HSE06 gives PbAu2ZnGa (P3m1) a theoretical E_g of 0.00 eV. PET-OMAD-S (machine-learned potential) predicts that orthorhombic nickel monosilicide (#62) (uniaxial strain ε = -2% along [001]) has a V/N of 11.7 Å^3/atom. In the lab, unstrained NiSi (Pnma) shows a volume of 12.09 Å³/atom (diffraction).